{"compound": "AlN4Sc3", "space_group": "R-3m, rhombohedral", "system": "uniaxially strained by -2.4% along [0001]", "method": "DFT (PBEsol)", "unit-cell parameter a [angstrom]": 3.114, "length of lattice vector c [angstrom]": 58.97, "crystallographic density Dx [g/cc]": 4.383, "average nearest-neighbor distance ⟨dNN⟩ [angstrom]": 2.166, "min. Al–1NN distance [angstrom]": 2.105, "longest Al–X distance (X = first-shell neighbor) [angstrom]": 2.107}
{"compound": "BiS2Se2Ta", "system": "isolated sheet", "method": "DFT-LDA", "work function [eV]": 5.8}
{"compound": "K2Se3", "space_group": "Cmc21, orthorhombic", "system": "(010) in-plane biaxial strain of -3%", "method": "DFT (r2SCAN)", "frequency of the lowest Γ-point optical mode (negative values denote imaginary frequencies) [cm-1]": 52.80}
{"compound": "SSe5Zn6", "space_group": "R3, rhombohedral", "method": "r2SCAN+D3(BJ)", "formation energy per atom [eV/atom]": -0.9}
{"compound": "Y2O3", "space_group": "P21/m", "system": "-0.75% biaxial strain in the (010) plane", "method": "DFT-LDA", "mean atomic volume [A^3/atom]": 13, "experimental value": "unstrained Y2O3 (Ia-3): volume 14.87 Å³/atom (diffraction)"}
{"compound": "Bi4GeTe7", "space_group": "P-3m1, trigonal", "system": "uniaxially strained by -0.75% along [1-100]", "method": "GFN1-xTB (tight binding)", "E_strained − E_unstrained [meV atom⁻¹]": 0.166, "σ (uniaxial, tension positive) [GPa]": -0.282}
{"compound": "Cl6NiRu", "system": "isolated sheet", "method": "DFT (PBEsol)", "average nearest-neighbor distance ⟨dNN⟩ [angstrom]": 2.276, "geometric thickness (center to center of the outermost atoms) [angstrom]": 2.527, "unit-cell parameter a [angstrom]": 5.882, "mean Ni-site bond distance (CN = 6) [angstrom]": 2.271}
{"compound": "GaIInSb", "space_group": "P3m1, trigonal", "method": "rev-vdW-DF2", "density of states within about 0.2 eV of the Fermi energy [states/eV per atom]": 0.367}
{"compound": "Co3Ni3S3Sn4Te", "space_group": "Cm, monoclinic", "system": "uniaxially strained by -0.8% along [010]", "method": "PET-OMAD-S (machine-learned potential)", "mean atomic volume [A^3/atom]": 16}
{"compound": "Re2SeTe3", "space_group": "P3m1, trigonal", "method": "DFT (r2SCAN)", "remark": "doubtful", "largest single-site spin moment (m_max) [μ_B]": 1.027}
{"compound": "C3MoNa", "space_group": "Pm-3m, cubic", "method": "DFT (PBE)", "density of states within about 0.2 eV of the Fermi energy [states/eV per atom]": 0.683}
{"compound": "FeSbTi", "space_group": "F-43m, cubic", "method": "DFT (PBE)", "remark": "doubtful", "elastic stiffness coefficient c12 [GPa]": 69.58, "elastic stiffness coefficient c44 [GPa]": 54.79, "largest single-site spin moment (m_max) [μ_B]": 1.702, "Poisson's ratio from the Hill-averaged bulk and shear moduli": 0.279, "polycrystalline P-wave velocity [km s⁻¹]": 5.167, "transverse wave speed cT in a polycrystalline solid [km s⁻¹]": 2.860}